tetragonal W-Mo compound WMo8 (I4/mmm, tetragonal), (101) slab, 8.9 Å thick; r²SCAN+SOC (remark: doubtful: it includes the strain energy of another functional's geometry); surface energy 3.48 J/m²
hexagonal V-Ni-Ga compound VNiGa (P-6m2, hexagonal), Pb substitutional on Ga (Pb_Ga), 1/12 substitution; HSE06; substitution energy 2.23 eV
cubic ZnTe; HSE06; theoretical widest gap near the Fermi level 2.305 eV; theoretical gap between filled and empty levels 2.305 eV [observed: band gap 2.39 eV (2 K)]
rhombohedral Al2InGa3PAs5 (R3, rhombohedral); r²SCAN; hole mass (harmonic mean over directions) 0.218 m_e; median energy of the optical transitions 4.367 eV; energy of mixing from In3Ga3PAs5 and Al3Ga3PAs5 in the R3 structure -0.304 meV/atom